Simulation summary

Within r²SCAN+SOC, the (110) surface plane of Au4 Mg1 Ti1 [P4/mmm, No. 123] (9.6 Å film) is found to have an electron work function of 4.51 eV.
Within SG4, a neutral Mg monovacancy (next to 2 In and 10 Mg) in In1 Mg8 [I4/mmm, No. 139] (27-atom cell) is found to have a near-Fermi-level density of states (DOS, window half-width ≈ 0.4 eV) of 0.435 states/eV per atom.
Within DFT-r2SCAN, Al1 B8 Nb2 Ta1 [P6/mmm, No. 191] is found to have a near-Fermi-level density of states (DOS, window half-width ≈ 0.4 eV) of 0.239 states/eV per atom.
The (112̄0) surface plane of C1 Hf1 Nb1 Sn1 [P6₃mc, No. 186] (8.1 Å film) was studied in DFT-PBEsol, where its near-Fermi-level density of states (DOS, window half-width ≈ 0.2 eV) equals 0.514 states/eV per atom.
Within DFT-PBEsol, Ta5 Ti2 [I4/mmm, No. 139] (remark: without LO-TO splitting) is found to have a highest Γ-point phonon frequency of 221 cm⁻¹.
A neutral N vacancy in LaHfNO2 [I212121] (30-atom cell) was studied in optPBE-vdW, where its net spin magnetisation per cell equals 0.957 μB and its maximum site-projected spin moment equals 0.162 μB.
Within OFR2, LaCo2 [P6/mmm] is found to have a near-Fermi-level density of states (DOS, window half-width ≈ 0.2 eV) of 0.855 states/eV per atom, an average electron speed at the Fermi level of 2.319 10⁵ m/s, a spin polarisation in the vicinity of the Fermi level of -35.30 % and a maximum site-projected spin moment of 0.833 μB.
B3 N1 P2 [Cmcm, No. 63] was studied in rev-vdW-DF2, where its formation enthalpy equals -0.32 eV per atom.
Within DFT-PBEsol, N substituting for O (site 1 of 2) in Rb4RhO5 [I4] (1 in 15) is found to have a net spin magnetisation per cell of 6 μB and a maximum site-projected spin moment of 1.161 μB.
A neutral Sc vacancy (next to 2 Sc, 2 Si and 10 Zn) in Sc2Zn3Si [Fmmm] (36-atom cell, from the pure elements) was studied in SG4 (remark: doubtful: it includes the strain energy of another functional's geometry), where its defect formation energy equals 3.04 eV.
Ba8Sn3GeP8 [P1] was studied in PET-MAD-S 1.6 (machine-learned potential), where its formation enthalpy equals -1.01 eV per atom.
Within DFT-r2SCAN, Sc2Zn2Si [C2/m] is found to have a V/N of 17.0 Å³ per atom.
Au1 Ga2 Pd2 [P4/mbm, No. 127] was studied in DFT-r2SCAN, where its cell length a equals 7.165 angstrom and its lattice parameter c equals 2.994 angstrom.
Within HSEsol, the (001) surface of MgPd2As [Pnma] (5.6 Å film) is found to have an electron work function of 4.62 eV.
Within DFT-r2SCAN, RbAuCdS2 [Pcca] is found to have a V/N of 27.7 Å³ per atom. As measured, RbAuCdS2 (Pcca) has a volume of 27.03 Å³/atom (diffraction).
A sheet of In2Te3 [P1] (2 layers) was studied in DFT (LDA), where its calculated Eg^dir equals 0.309 eV. As measured, bulk In2Te3 (F-43m) has a smallest direct gap of 1.14 eV (298 K).
Within DFT-PBEsol, a neutral Zn monovacancy in Hf1 Ir2 Zn1 [Fm3̄m, No. 225] (32-atom cell, from the pure elements) is found to have a defect formation energy of 2.49 eV.
The (110) surface plane of Ag3 Au8 In2 [Cmmm, No. 65] (14.0 Å film) was studied in DFT-r2SCAN, where its surface energy per unit area equals 0.80 J/m².
The (110) surface of GdPd2In [Fm-3m] (9.5 Å film) was studied in HISS, where its near-Fermi-level density of states (DOS, window half-width ≈ 0.2 eV) equals 0.427 states/eV per atom, its spin polarisation in the vicinity of the Fermi level equals -3.21 % and its maximum site-projected spin moment equals 7.101 μB.
A neutral Pt monovacancy (11-fold site) in La1 Pt5 Sb1 [P1̄, No. 2] (42-atom cell) was studied in DFT-r2SCAN, where its average nearest-neighbor outward relaxation at the defect site equals -0.081 angstrom and its displacement d_max of the most displaced host atom equals 0.305 angstrom.
Within DFT-PBEsol, the (112̄0) surface plane of As1 C2 Sn1 Ta4 [P6̄m2, No. 187] (6.5 Å film) is found to have an electron work function of 4.25 eV.
Within DFT-r2SCAN, Ag2 Be1 Sn1 Te4 [I4̄2m, No. 121] (remark: doubtful: the average over energy may be far from the value at the Fermi level itself, and can even change the other way) is found to have a near-Fermi-level density of states (DOS, window half-width ≈ 0.4 eV) of 0.185 states/eV per atom.
In6GaAs7 [Cm] was studied in TM, where its calculated E_LUMO − E_HOMO equals 0.000 eV.
Within DFT (LDA), InAl3B4As8 [Cm] is found to have a near-Fermi-level density of states (DOS, window half-width ≈ 0.4 eV) of 0.084 states/eV per atom.